DFT results

crystal & space group & system & theory & result & expt. \\
\hline
cubic BAs & F-43m & under biaxial strain of +0.8% in the (111) plane & PBEsol & hole mass (harmonic mean over directions) 0.231 m_e; shear modulus (Hill average) 126.4 GPa; Young's modulus (Hill average) 287.7 GPa; energy relative to the unstrained cell 1.936 meV/atom; mean in-plane stress, positive in tension 2.867 GPa & unstrained BAs (cubic, F-43m): Young's modulus = 388 GPa (single crystal); unstrained BAs (zinc blende, F-43m): shear modulus = 128 GPa (single crystal, from measured elastic constants) \\
wurtzite BP & P63mc & - & PBEsol & elastic constant C33 465.1 GPa; elastic constant C44 133.9 GPa; highest zone-centre vibration of the computed cell 806.9 cm⁻¹; Poisson's ratio (Hill average) 0.135; longitudinal speed of sound in a polycrystal 11.37 km/s; transverse speed of sound in a polycrystal 7.390 km/s & BP (F-43m): Poisson's ratio = 0.19 \\
CuCaO2 & P4/mmm & at 5 gigapascals & PBEsol & change in volume -3.672 % & - \\
ordered Al0.5Ga0.5P & P-4m2 & - & LDA & volume 20 Å³ per atom & - \\